Calculated properties

crystal; space group; system; functional; remark; result; expt.
AlCu; No. 123; (110) surface, 5.9 Å film; GGA-PBEsol; -; theoretical band gap 0.00 eV; bulk AlCu (body-centered orthorhombic): band gap 0 eV (metallic, no gap)
MgZnO2; No. 166; -; PBEsol+D3; -; theoretical minimum vertical band gap 2.982 eV; MgZnO2 (alloy, P63mc): band gap 4.5 eV (film)
ilmenite-type LiNbO3; R-3; (10-11) surface, 8.7 Å film; SevenNet-0+D3(BJ) (machine-learned potential); -; E_surf 0.97 J m-2; -
AuAlAsBr; No. 9; (010) surface, 18.2 Å film; GGA-PBEsol; -; E_surf 0.32 J m-2; -
β-LiAsSe2; -; (010) surface, 13.5 Å film; GGA-PBEsol; -; "average nearest-neighbor distance ⟨dNN⟩ 2.452 Å; film thickness measured between the outermost atomic centers 10.98 Å; shortest interatomic distance 2.327 Å"; -
GaAlSb2; No. 160; (11-20) surface, 4.3 Å film; PBE+D3; doubtful: it includes the strain energy of another functional's geometry; E_surf 0.56 J m-2; -
W4Se5Te3; No. 1; neutral antisite selenium on the tellurium sublattice (site 1 of 3), 24-atom cell; rVV10; -; "average outward displacement of the defect's nearest neighbors -0.046 Å; displacement d_max of the most displaced host atom 0.048 Å"; -
GeSi5C5Sn; No. 146; phosphorus dopant on a silicon site (site 2 of 3), 1 in 10; mBJ; -; "theoretical widest band gap in the vicinity of the Fermi level 1.522 eV; theoretical electronic gap between occupied and empty levels 0.000 eV"; -
geikielite (magnesium titanate); No. 148; (0001) surface, 4.7 Å film; HSEsol; -; ionization potential 5.00 eV; -
MgZnTe2; No. 31; neutral magnesium vacancy, 32-atom cell; GGA-PBE; -; "average outward displacement of the defect's nearest neighbors -0.210 Å; displacement d_max of the most displaced host atom 0.258 Å"; -
Ga3Nb3N8; Pm; Zn substituting for Ga (site 2 of 3), 1 in 6; GGA-PBE; -; maximum site-projected spin moment 0.108 Bohr magnetons; -
tantalum nitride; -; slab model of the (11-20) surface, about 7 Å thick, with W for the outermost Ta; WC; -; density of states N(E) averaged over approximately EF ± 0.2 eV 0.508 states/eV per atom; -
HfTaZr2Ti4Si8; No. 8; -; WC; doubtful: it includes the strain energy of another functional's geometry; energy relative to the composition-weighted average of HfZrTi2Si4 and TaZrTi2Si4 in their Pm forms -1.123 meV atom⁻¹; -
ThCoAu; No. 194; -; GGA-PBEsol; -; "density of states N(E) averaged over approximately EF ± 0.4 eV 1.104 states/eV per atom; electron spin polarization in an energy window around EF -23.60 %; maximum site-projected spin moment 0.914 Bohr magnetons"; -
ScInGa2O6; R3; Si substituting for In, 1 in 4; GGA-PBE; -; substitution energy E_sub -0.45 eV; -
cubic gallium antimonide; -; (110) surface, 10.8 Å film; HSE06 hybrid DFT; -; ionization potential 4.87 eV; ionisation energy 4.76 eV (single crystal, (110) face, photoelectric threshold)